| compound | space group | case | functional | volume [Å³ per atom] | lab value |
|---|---|---|---|---|---|
| CuInSe2 | P-4m2 | - | optB88-vdW | 25.8 | CuInSe2 (I-42d): volume = 24.30 Å³/atom (293 K, diffraction) |
| NbMoN2 (niobium molybdenum nitride) | R-3m | - | DFT (PBE) | 10.5 | - |
| ZrSi2O6 | C222 | -2% uniaxial deformation along [010] | rigid-ion Morse (force field) | 17.7 | - |
| Cd2SSe | P-4m2 | (001)-plane biaxial strain: +3% | r2SCAN meta-GGA | 27.5 | - |
| CrMnPBi | P3m1 | - | PET-OMat-S (machine-learned potential) | 17.5 | - |
| Co3NiSi8 (cobalt nickel silicide) | Cmmm | -1% uniaxial deformation along [100] | DFT (PBE) | 12.8 | - |
| VSi3C4 | P3m1 | - | GFN1-xTB (tight binding) | 11.1 | - |
| alpha-Ti | - | - | PET-OMat-S (machine-learned potential) | 17.3 | volume = 17.66 Å³/atom (diffraction) |
| AlGaNP | Pmm2 | - | DFT-LDA | 14.9 | - |
| Cd3Ga2SnO8 | Cm | -2% biaxial strain in the (100) plane | DFT (PBE) | 13.1 | - |
| Hf5CN4 | R-3m | - | DFT-LDA | 11.3 | - |
| β-quartz GeO2 | P6_222 | - | DFT (PBE) | 16.9 | GeO2 (P42/mnm): volume = 9.21 Å³/atom (diffraction) |
| HfTiO4 | I-4m2 | - | SevenNet-l3i5 (machine-learned potential) | 13.0 | - |
| ThGa2 intermetallic | I4_1/amd | (001)-plane biaxial strain: -0.8% | MACE-MPA-0 (machine-learned potential) | 22.1 | unstrained ThGa2 (I41/amd): volume = 22.10 Å³/atom (diffraction) |
| cubic ZrPbO3 | Pm-3m | starting symmetry: Pmmm | DFT (PBE) | 14.7 | ZrPbO3 (Pbam): volume = 14.25 Å³/atom (300 K, diffraction) |
| bcc Cu | - | - | r2SCAN meta-GGA | 11.5 | Cu (Fm-3m): volume = 11.58 Å³/atom (diffraction) |